At the HSE06 level, a freestanding sheet of CuTe₂Cl (space group P2₁/c, #14) (N = 2 layers) shows a valence band maximum below the vacuum level of 5.8 eV.
At the PBEsol level, a freestanding sheet of ordered Al₀.₂₅In₀.₇₅Se shows a valence band maximum below the vacuum level of 5.4 eV.
According to rev-vdW-DF2, a freestanding sheet of ordered Sn₀.₅Ge₀.₅Se₀.₅Te₀.₅ (space group Pmc2₁, #26) (N = 3 layers) (remark: doubtful) has a valence band maximum below the vacuum level of 4.4 eV.
According to LDA, a (112̄0)-oriented ordered Sn₀.₅Ge₀.₅S₀.₅Te₀.₅ surface (space group R3m, #160) (t_film = 6.2 Å) has a valence band maximum below the vacuum level of 4.7 eV.
According to PBE, a (112̄0)-oriented AuInTe₂ surface (space group R3m, #160) (t_film = 9.3 Å) has a valence band maximum below the vacuum level of 5.0 eV.
According to HSE06, a freestanding sheet of ordered SnSe₁.₅S₀.₅ has a valence band maximum below the vacuum level of 6.6 eV.
According to PBEsol, the (11-20) surface of InGa4Sb5 (space group R3m) (4.4 Å film) has a valence band maximum below the vacuum level of 4.8 eV.
At the PBE level, a (112̄0)-oriented wurtzite ZnS surface (t_film = 7.7 Å) shows a valence band maximum below the vacuum level of 6.2 eV. Measurements on ZnS (phase not stated) find an ionisation energy of 7.5 eV (photothreshold).
At the r2SCAN+rVV10 level, a freestanding sheet of Sb₂S₃ (space group R3̄m, #166) (N = 2 layers) shows a valence band maximum below the vacuum level of 5.7 eV.
At the r2SCAN+D3(BJ) level, a sheet of SnZnSe2 (space group R3m) (4 layers) (remark: doubtful) shows a valence band maximum below the vacuum level of 6.4 eV.
At the r2SCAN+rVV10 level, a (001) film of CrO2 (about 7 Å thick) shows a valence band maximum below the vacuum level of 6.4 eV.
According to LDA, a (110)-oriented HgTe surface (space group F4̄3m, #216) (t_film = 11.8 Å) has a valence band maximum below the vacuum level of 5.0 eV. In the lab, HgTe (F-43m) shows an ionisation energy of 5.5 eV (photoelectric threshold).
According to vdW-DF-C09, the (111) surface of Cu2O (space group Pn-3m) (4.9 Å film) has a valence band maximum below the vacuum level of 5.4 eV. Measurements on it find an ionisation energy of 5.78 eV ((111) face, 90 K, 6 eV laser photoemission).
At the PW91 level, the (11-20) surface of CdHgSTe (space group P3m1) (8.7 Å film) shows a valence band maximum below the vacuum level of 5.4 eV.
At the HSE06@PBE level, the (100) surface of GaAl4P3As2 (space group Imm2) (5.9 Å film) shows a valence band maximum below the vacuum level of 5.9 eV.
At the HSE06 level, the (001) surface of TiGe2O6 (space group C2) (5.9 Å film) shows a valence band maximum below the vacuum level of 9.0 eV.